DFT results

crystal, symmetry, system, functional, cell volume per atom [A^3/atom], expt.
SrAl2Ge2, P-3m1, -, GGA-PBE, 23.5, -
Ru2C3, No. 194, -, GGA-PBE, 9.3, -
Ba2ZnGe2O7, No. 113, -, rigid-ion Morse (force field), 16.8, -
TiTaSi2, No. 166, +2% biaxial strain in the (0001) plane, MACE-MPA-0 (machine-learned potential), 16.6, -
CaSc2FeO6, No. 148, -, GGA-PBEsol, 11.6, -
Heusler YCu2In, -, -, SevenNet-0 (machine-learned potential), 18.4, volume 17.98 Å³/atom (diffraction)
Ba2GdRu4Ge16, No. 139, -, PBE+U, 21.0, -
rubidium tetrafluoromanganate(II), No. 139, +1.5% biaxial strain in the (001) plane, GGA-PBEsol, 17.7, -
Na4SrS2F2, P4/mmm, -, PBE+D4, 27.3, -
copper(III) oxide, No. 224, -, TPSS, 10.2, -
C14 TiCr2, -, -, SevenNet-0 (machine-learned potential), 13.4, volume 14.05 Å³/atom (diffraction)
vacancy-ordered double perovskite rubidium hexabromostannate, No. 225, -0.5% biaxial strain in the (110) plane, GGA-PBE, 36.7, -
h-boron nitride, No. 194, +0.75% biaxial strain in the (0001) plane, r2SCAN+rVV10, 9.0, unstrained BN (P63/mmc): volume 9.04 Å³/atom (diffraction)
wurtzite zinc sulfide, No. 186, -, GGA-PBE, 20.3, volume 19.81 Å³/atom (diffraction)
CdHgSTe, P3m1, -0.5% uniaxial strain along [0001], SevenNet-0+D3(BJ) (machine-learned potential), 30.2, -
CuZr, Pm-3m, -, GGA-PBEsol, 16.8, -
ordered Ba0.5Ca0.5TiO3, No. 123, +0.8% uniaxial strain along [110], r²SCAN, 12.2, -
Rb2ScAgCl6, No. 123, -, SevenNet-l3i5 (machine-learned potential), 29.1, -
CuNbP2, No. 166, -, GGA-PBEsol, 14.6, -
CdCl2-type magnesium chloride, -, -, LDA, 20.9, volume 21.88 Å³/atom (diffraction)
Mg2ZnO3, P-3m1, -1% biaxial strain in the (0001) plane, rigid-ion Morse (force field), 11.0, -
ordered In0.75Al0.25P, No. 160, -, MACE-MPA-0 (machine-learned potential), 25.1, -
trigonal Te, P3121, -, optB88-vdW, 35.3, volume 33.77 Å³/atom (diffraction)
RuCoNi2Si8, P2/m, -1.5% biaxial strain in the (001) plane, GGA-PBE, 13.5, -